Formula & Space group & Case & experimental value & Method & Remark & Result \\
\hline
W3MoS8 & Imm2 & - & - & DFT-LDA & - & hole eff. mass (directional harmonic avg.) 0.630 m_e \\
SrTaNO2 & Pmc21 & +2% uniaxial strain along [010] & unstrained SrTaNO2 (tetragonal perovskite, I4/mcm): band gap = 2.1 eV (powder, diffuse reflectance) & HSE06 hybrid DFT & - & calculated VBM–CBM gap 2.4 eV \\
Al$_2$InB$_2$As$_5$ & R3m & - & - & DFT (PBEsol) & - & formation energy per atom 0.1 eV atom⁻¹ \\
MnRb$_2$Br$_4$ & I4/mmm & - & - & TASK & not the ground state & net spin moment 0.7 μB/atom \\
SnHfS$_2$Se$_2$ & C2/m & - & - & HSE06 hybrid DFT & doubtful & calculated min. direct gap 0.814 eV \\
CoPbS$_2$ & P4/nmm & AFM stacking of FM (100) layers & - & AM05 & doubtful & net spin moment 0.0 μB/atom \\
Sn$_2$AgAuCo & P3m1 & AFM stacking of FM (10$\bar{1}$1) layers & - & DFT (PBEsol) & - & near-Fermi-level density of states (DOS, window half-width ≈ 0.4 eV) 0.457 states/eV per atom; largest atomic spin magnetic moment 0.002 Bohr magnetons; energy relative to the ferromagnetically initialized state 4.45 meV per Co atom \\
Sc3CoAg2 & Cmmm & - & - & PET-OMat-S (machine-learned potential) & - & Hill shear modulus 30.46 GPa; polycrystalline Young's modulus (Hill) 81.64 GPa; Voigt-Reuss-Hill Poisson ratio ν$_{VRH}$ 0.340; aggregate compressional wave velocity V$_P$ 4.546 km/s; v$_t$ (polycrystal) 2.239 km/s; Debye temperature derived from elastic moduli 282.2 K \\
CaBaNH & P6$_3$mc & - & - & DFT (PBEsol) & - & wavenumber of the lowest-lying optical phonon at the Brillouin zone centre (negative if imaginary) 68.45 cm^-1 \\
Ag$_2$Mn & C2/m & (010) plane strained biaxially by +1% & - & r2SCAN meta-GGA & - & net spin moment 0.0 μB/atom \\
NiFe$_3$ & Immm & - & - & BLYP & - & near-Fermi-level density of states (DOS, window half-width ≈ 0.2 eV) 0.981 states/eV per atom; average band velocity magnitude at E$_F$ 2.744 10⁵ m/s; spin polarisation in the vicinity of the Fermi level -54.66 %; largest atomic spin magnetic moment 2.588 Bohr magnetons \\
AlTe$_3$ & Cmcm & - & - & PET-OMat-S (machine-learned potential) & doubtful: it includes the strain energy of another functional's geometry & formation energy per atom 0.0 eV atom⁻¹ \\